Calculations on LiNbO3 [C2/m] with MACE-MPA-0 (machine-learned potential) yield a heat of formation of -2.6 eV/atom. Experimentally, LiNbO3 (R3c) has a formation enthalpy of -1338 kJ/mol. With PBE, we obtain for a (101)-oriented ordered W₀.₅Mo₀.₅Si₂ surface [No. 123] (5.9 Å thick film) (remark: doubtful: it includes the strain energy of another functional's geometry) a surface energy γ of 2.3 J/m2. With PBE, we obtain for neutral Al_{Zr} (15-fold site) in AlZr₃N [No. 63] (30-atom host supercell, chemical potentials taken from the elemental phases) a defect formation energy of 1.9 eV. Calculations on a neutral Sc-on-Na antisite in NaScNCl [R3m] (52-atom cell) with HSEsol yield a calculated largest gap near EF of 3.576 eV, a calculated ε(lowest unoccupied) − ε(highest occupied) of 0.977 eV, a total spin moment per cell of 2 μ_B and a largest single-site spin moment (m_max) of 0.316 μ_B. With PBEsol, we obtain for a neutral Mn-on-B antisite in MnB2 [P6/mmm] (24-atom cell) an avg. 1NN radial relaxation around the defect (+ outward, − inward) of 0.090 Å and a maximum host-atom displacement of 0.285 Å. With MACE-MPA-0 (machine-learned potential), we obtain for neutral V_{O} (site 5 of 8) in ordered BeAl₁.₅Ga₀.₅O₄ [No. 6] (42-atom host supercell, chemical potentials taken from the elemental phases) a defect formation energy of 6.5 eV. With PBE, we obtain for neutral Pbᵢ in CdPbTe₂ [No. 166] (28-atom host supercell, chemical potentials taken from the elemental phases) a defect formation energy of 1.3 eV. Calculations on ZnAgPt₂ [No. 123] with PBE yield a lattice parameter along the a axis of 2.862 Å, a lattice constant c of 7.611 Å, a density of 15.01 g/cc, an average nearest-neighbor distance ⟨dNN⟩ of 2.711 Å and a smallest interatomic separation of 2.661 Å. Calculations on ordered Sc₀.₄In₀.₂Al₀.₂Ga₀.₂N [No. 44] with PBEsol yield an average ε∞ of 8.600 and a static refractive index n(0) averaged over directions of 2.933. Calculations on a (100)-oriented NbTi₃ surface [No. 139] (7.8 Å thick film) with PET-OMAD-S (machine-learned potential) yield a surface energy γ of 1.7 J/m2. Calculations on ordered In₀.₇₅Ga₀.₂₅P [No. 215] with PBEsol yield a density of 4.651 g/cc, an average nearest-neighbor distance ⟨dNN⟩ of 2.444 Å, a lattice parameter along the a axis of 5.770 Å, a mean interatomic distance between indium and its 4 nearest neighbouring atoms of 2.537 Å and a mean interatomic distance between gallium and its 4 nearest neighbouring atoms of 2.388 Å. With HSE06@PBE, we obtain for the (100) surface plane of stishovite (SiO₂) [No. 136] (10.5 Å thick film) a calculated minimum direct band gap of 6.680 eV. Measurements on bulk SiO2 (P42/mnm) find an optical gap of 8.75 eV (single crystal, 290 K, optical absorption threshold). With r2SCAN+D3(BJ), we obtain for Na5LiCl4Br2 [C2] (remark: doubtful: it includes the strain energy of another functional's geometry) a heat of formation of -2.1 eV/atom. Calculations on Pb₅SnLa₈ [No. 82] with PBEsol yield a density of 8.126 g/cc, an average nearest-neighbor distance ⟨dNN⟩ of 3.241 Å, a lattice parameter along the a axis of 9.753 Å, a lattice constant c of 9.736 Å, a mean interatomic distance between lead and its 8 nearest neighbouring atoms of 3.381 Å and a mean interatomic distance between tin and its 8 nearest neighbouring atoms of 3.359 Å. Calculations on neutral V_{Al} (site 2 of 5) in Al₉Nb₂Ti [No. 12] (36-atom host supercell, chemical potentials taken from the elemental phases) with MACE-MPA-0 (machine-learned potential) yield a defect formation energy of 2.1 eV. With PBE, we obtain for a (101̄0)-oriented BiBaLi surface [No. 189] (14.5 Å thick film) an average nearest-neighbor distance ⟨dNN⟩ of 3.240 Å, a z_max − z_min of the slab's atomic positions of 13.38 Å and a smallest interatomic separation of 3.094 Å. Calculations on Ni2CuZn [Fm-3m] with PBE yield an atomic volume of 12 Å³/atom. With rSCAN, we obtain for zinc blende Si₀.₅Ge₀.₅ [No. 216] an atomic volume of 21 Å³/atom. With MS2, we obtain for TaHfTe₄ [No. 10] an electronic DOS in a window of about ±0.4 eV centered on the Fermi energy of 0.494 states/eV per atom. Calculations on neutral V_{Zn} in ordered Mg₀.₅Zn₀.₅O [No. 123] (32-atom host supercell, chemical potentials taken from the elemental phases) with SevenNet-l3i5 (machine-learned potential) yield a defect formation energy of 3.5 eV. With r2SCAN, we obtain for BiAl₁₀InBa₁₀ [No. 25] a heat of formation of -0.4 eV/atom. With PBE, we obtain for neutral V_{N} in TaHfN₂ [No. 187] (36-atom supercell) an electronic DOS in a window of about ±0.4 eV centered on the Fermi energy of 0.365 states/eV per atom. Calculations on AlGa₅PN₂As₃ [No. 6] with PBE (remark: doubtful: it includes the strain energy of another functional's geometry) yield a heat of formation of -0.2 eV/atom. Calculations on As_{Se} (site 3 of 3) in ordered W₀.₅Mo₀.₅S₀.₅Se₁.₅ [No. 156] (1-in-12 doping, with -2% equibiaxial strain parallel to (0001)) with vdW-DF-C09 yield an energy of substitution of 1.6 eV. Calculations on a (112̄0)-oriented β-NiS surface (18.8 Å thick film) with LDA yield an electronic DOS in a window of about ±0.2 eV centered on the Fermi energy of 0.430 states/eV per atom. Calculations on α-TiNI [Pmmn] with MACE-MPA-0 (machine-learned potential) (remark: doubtful: it includes the strain energy of another functional's geometry) yield a heat of formation of -1.3 eV/atom. With LDA, we obtain for ordered PbGe₀.₅Si₄.₅C₆ [No. 156] (remark: doubtful: it includes the strain energy of another functional's geometry) a heat of formation of 0.2 eV/atom. Calculations on Bi_{Si} in ordered Ge₀.₅Si₀.₅O₂ [No. 65] (1/4 substitution) with PBEsol yield a lattice parameter along the a axis of 6.364 Å, a length of lattice vector b of 6.260 Å, a lattice constant c of 2.890 Å, a ⟨dNN⟩ (dopant site, 6-fold coordination) of 2.123 Å and a relative change in mean atomic volume of 10.25 %. With PBE+D3(BJ), we obtain for ordered InSe₀.₇₅S₀.₂₅ [No. 8] an atomic volume of 28 Å³/atom. With LDA, we obtain for P_{N} (site 2 of 6) in Al₂GaIn₃N₆ [No. 1] (1/12 substitution) (remark: doubtful: it includes the strain energy of another functional's geometry) an energy of substitution of 2.8 eV. Calculations on the (11-20) surface of B2NP [R3m] (8.7 Å film) with PBEsol yield an electron affinity of 4.7 eV. With PBEsol, we obtain for Li2TaNbO6 [R-3] a softest optical mode frequency at q = 0 (negative if unstable) of -93.28 cm^-1.